DFT results

formula	symmetry	case	method	calculated energy band gap [eV]	measured
ScSb3Te6	-	isolated sheet	HSEsol	1.15	-
WZ AlAs	-	-	PBE0@PBE	3.01	AlAs (F-43m): band gap = 2.16 eV (298 K)
HfTe2	P6_3mc, hexagonal	isolated sheet, 3 layers	vdW-DF-C09	0.00	-
Ga2AlInO6	R3, rhombohedral	-	DFT-PBE	2.40	-
Pb3ZrSn2O9	Amm2	-	HSE06@PBE	3.80	-
AlGaO3	R3c, rhombohedral	(11-20) facet, 4.9 Å film	DFT-PBEsol	2.05	AlGaO3 (alloy, R-3c): band gap = 6.45 eV (film, XPS energy-loss onset)
CoNi2Si6	Immm	(100) surface, 7.6 Å film	PW91	0.00	-
ordered Sc0.25In0.75N	Pm-3m, cubic	-	DFT (r2SCAN)	0.62	-
rock-salt AgCl	-	(001) facet, 8.4 Å film	DFT-PBE	1.16	bulk AgCl (Fm-3m): band gap = 3.25 eV
Cd2PCl	R3m, rhombohedral	-	revPBE+D3	0.00	-
RhCo2	Immm	(010) surface, 5.4 Å film	DFT-PBE	0.00	-
AlSc2YN4	Cm, monoclinic	-	WC	0.36	-